First-principles data

DFT (PBEsol) gives NaH (Fm-3m) (-0.5% biaxial strain in the (001) plane) a lowest optical phonon at the zone centre (negative if imaginary) of 507.3 cm⁻¹, a mean electronic relative permittivity of 3.261, a long-wavelength refractive index (mean over directions) of 1.806 and a birefringence (extraordinary less ordinary index) of 0.004. Experimentally, unstrained NaH (Fm-3m) has a refractive index of 1.47 (at 589 nm, 298 K).

DFT (PBE) gives SnSiO4 (Fmmm) a formation energy of -1.96 eV/atom.

MACE-MPA-0 (machine-learned potential) gives MnGe (P2<sub>1</sub>3) (-1.5% biaxial strain in the (001) plane) a volume of 13.2 Å³/atom.

DFT (PBEsol) gives NbRh<sub>6</sub>Ge<sub>6</sub> (P6/mmm) a volume of 15.0 Å³/atom.

HSE06@PBE predicts that GaAlO<sub>3</sub> (R32) (+1.2% uniaxial strain along [0001]) has a theoretical smallest direct gap of 5.486 eV. In experiments on GaAlO3 (alloy, R-3c), the band gap is 6.45 eV (film, XPS energy-loss onset).

SevenNet-l3i5 (machine-learned potential) gives Na<sub>2</sub>GeO<sub>3</sub> (Cmc2<sub>1</sub>) (+2.25% biaxial strain in the (001) plane) an energy relative to the unstrained cell of 4.811 meV/atom and a mean in-plane stress, positive in tension of 2.273 GPa.

PET-OMAD-S (machine-learned potential) gives α-Mg<sub>3</sub>Bi<sub>2</sub> a lowest optical phonon at the zone centre (negative if imaginary) of 54.91 cm⁻¹.

GFN1-xTB (tight binding) predicts that InGaN2 (Pmc21) (-1% uniaxial strain along [001]) has a volume of 14.8 Å³/atom.